Task: estimate the HSE06+D3 result for ZrS$_2$ (space group P6$_3$mc).
Answer: calculated bandgap energy 1.92 eV
When ZrS2 (P-3m1) is measured, the band gap is 1.78 eV (single crystal, optical absorption).

Task: estimate the r2SCANh+SOC result for CdBaSe$_2$O$_6$ (space group R-3) (on the lattice of BaSrSe2O6).
Answer: calculated bandgap energy 4.67 eV

Task: estimate the evGW0@PBEsol result for 1T-SnSe$_2$.
Answer: calculated bandgap energy 1.18 eV
In experiments on it, the band gap is 0.97 eV (trigonal).

Q: What does PBEsol+DMFT give for Ba2ZrPdO6 (space group Fm-3m)?
A: The calculated bandgap energy is 2.38 eV.

Q: What does HSE06 give for HfPd2Cu (space group P4/mmm)?
A: The calculated bandgap energy is 0.00 eV.

Q: What does LDA give for CaBaSbBr (space group R-3m)?
A: The calculated bandgap energy is 2.24 eV.

Q: What does LDA give for CoSc$_3$ (space group P6$_3$/mmc)?
A: The calculated bandgap energy is 0.00 eV.

Q: What does HSE06 give for Y2N (space group I41/amd)?
A: The calculated bandgap energy is 0.00 eV.